Computed values

Y3Ga5O12 (Ia-3d) was studied in RPBE, where its static k value equals 15.6. Experimentally, Y3Ga5O12 (Ia-3d) has a static permittivity of 11.56 (ceramic, microwave frequency).
Within LDA, Ba1 Ga2 O8 Si2 (C2/c) is found to have a static k value of 8.3. In experiments on Ba1 Ga2 O8 Si2 (phase not stated), the static permittivity is 7.6 (ceramic, microwave frequency).
Within PBE, Ba1 F3 Li1 (Pm-3m) is found to have a static k value of 19.3. Experiment gives it a static permittivity of 11.71 (cubic).
Within LDA, I1 In1 (Cmcm) is found to have a static k value of 41.5. Experiment gives it a static permittivity of 26 (orthorhombic, 298 K).
danburite (CaSi2B2O8) was studied in r²SCAN0, where its static k value equals 6.7. In experiments on it, the static permittivity is 6.74 (by parallel-plate capacitance, on a single crystal).
orthorhombic Sb2Se3 was studied in LDA, where its static k value equals 87.6. When it is measured, the static permittivity is 110 (298 K, approximate, 10-16.5 GHz).
Within r²SCAN+rVV10, rocksalt NaI is found to have a static k value of 6.4. In the lab, NaI (Fm-3m) shows a static permittivity of 7.28 (293 K).
Within HSE06+D3, spinel CdCr2Se4 (Fd-3m) (remark: D3 may have made this false) is found to have a static k value of 10.8. Experimentally, CdCr2Se4 (Fd-3m) has a static permittivity of 10.27 (spinel, 79 K).
BaSO4 (Pnma) was studied in PBEsol, where its static k value equals 14.2. Measurements on it find a static permittivity of 7.62 (principal axis I).
1:2 ordered perovskite Ba3MgTa2O9 was studied in BLYP, where its static k value equals 40.5. Experiment gives it a static permittivity of 25 (ceramic, at 10 GHz).
Within PBE+D3, magnesite (MgCO3) (R-3c) is found to have a static k value of 7.0. In the lab, MgCO3 (R-3c) shows a static permittivity of 8.1 (291 K, at 200 kHz).
Within B3LYP, La2MgTiO6 (P21/c) is found to have a static k value of 33.3. Experiment gives La2MgTiO6 (P21/c) a static permittivity of 27 (polycrystal, microwave parallel-plate resonator).
Within r²SCAN+D4, Mg1 O5 Te2 (Pbcn) is found to have a static k value of 14.7. In the lab, it shows a static permittivity of 10.5 (ceramic, at 5.3 GHz).
CdCl2-type CoCl2 was studied in B3LYP (remark: it relaxed far from the starting structure), where its static k value equals 4.3.
Within PBE, green phase BaGd2CuO5 is found to have a static k value of 26.0. As measured, BaGd2CuO5 (Pnma) has a static permittivity of 16 (ceramic, microwave frequency).
Within B3LYP, B1 KI is found to have a static k value of 5.9. In experiments on it, the static permittivity is 4.94 (cubic, at 2 MHz).
Ga1 Li1 O2 (Pna21) was studied in r²SCAN0, where its static k value equals 6.3. In the lab, it shows a static permittivity of 8.5 (for longitudinal-wave transducer element).
Within r²SCAN+rVV10, h-YInO3 is found to have a static k value of 12.3. Experimentally, YInO3 (P63cm) has a static permittivity of 10 (295 K, impedance spectroscopy).
Sr2YNbO6 (P21/c) was studied in PBE, where its static k value equals 37.4. Experimentally, it has a static permittivity of 32 (ceramic, microwave frequency).
Within HSE06, Ba1 O11 Ti5 (P21/c) is found to have a static k value of 49.7. When it is measured, the static permittivity is 42 (ceramic, microwave frequency, sintered at 1120 C).
Within r²SCANh, Cl1 K1 is found to have a static k value of 4.7. When it is measured, the static permittivity is 4.68 (temperature doubtful, printed as about 20 K).
Within revPBE+D3, BiSbTeSe2 (R3m) is found to have a static k value of 82.0. When BiSbTeSe2 (alloy, R-3m) is measured, the static permittivity is 200 (in the basal plane, Drude-Lorentz fit of far-infrared reflectivity).
cubic AlP was studied in r²SCAN+D3, where its static k value equals 9.4. Experimentally, it has a static permittivity of 9.8 (300 K).
zinc-blende CdTe (F-43m) was studied in LDA, where its static k value equals 11.9. Experiment gives it a static permittivity of 10.6.